Simulation summary

compound, space group, case, functional, remark, result, experiment
C49 ZrSi₂, -, -, SevenNet-0 (machine-learned potential), -, formation energy -0.65 eV per atom, "formation enthalpy = -159.4 kJ/mol, or -0.5507 eV/atom (orthorhombic, 298 K)"
GaAl₃PSb₃, "Cm, monoclinic", "(010) surface, film thickness 6.3 Å", PW91, -, ionization energy 4.87 eV, -
Y₂O₃, "R3̄c, rhombohedral", -, PBE, -, shear modulus (Hill average) 63.11 GPa; Young's modulus (Hill average) 164.3 GPa; elastic constant C11 253.1 GPa; elastic constant C12 123.8 GPa; elastic constant C13 86.94 GPa; elastic constant C33 174.3 GPa, "Y2O3 (Ia-3): shear modulus = 65.9 GPa (ceramic, dynamic elastic sphere resonance), Young's modulus = 176 GPa (polycrystal, compiled measured moduli)"
VSiC₂, "P3m1, trigonal", "Bi_V defect (site 2 of 2), Bi doping level: 25%", r2SCAN+SOC, -, density of states within about 0.4 eV of the Fermi level 0.240 states/eV per atom, -
Gd₂Bi₄O₈ICl, "I4/mmm, tetragonal", -, PBEsol, -, volume 17.6 Å³ per atom, -
BeZnO₂, "Cm, monoclinic", -, PBE, -, mean electronic relative permittivity 3.806; long-wavelength refractive index (mean over directions) 1.951, -
alpha-quartz SiO2, P3221, -, PBE, -, calculated band gap 5.72 eV, band gap = 8.9 eV (α-quartz)
Ti₄NbC₂N₃, "R3m, rhombohedral", "O_N defect (site 1 of 3), O doping level: 8.33%", r²SCAN, -, density of states within about 0.4 eV of the Fermi level 0.361 states/eV per atom, -
BN, "P6̄m2, hexagonal", "Si_B defect (site 1 of 2), substitution level 1/18", rev-vdW-DF2, -, net spin moment of the cell 1 μB; largest spin moment on one atom 0.264 μB, -
Zr6CN5, C2/m, "(100) surface, 9.7 Å film", LDA, -, mean distance to the nearest neighbour 2.198 Å; distance between the film's outermost nuclei 7.877 Å; shortest distance between two atoms 2.152 Å, -
MnP-type NiGe, -, "(100) surface, film thickness 8.1 Å", PBEsol, doubtful: it includes the strain energy of another functional's geometry, surface energy 2.03 J/m², -
FeNiB2, Amm2, "(010) surface, 8.6 Å film", PBEsol, -, work function 4.79 eV, -